DFT results

crystal & space group & method & computed lowest direct band-gap energy E$_{dir}$ [eV] & expt. \\
\hline
bismuth orthotantalate (BiTaO$_{4}$) & P$\bar{4}$m2, no. 115 & LAK & 1.816 & BiTaO4 (P-1): band gap = 3.06 eV (powder, UV-vis diffuse reflectance) \\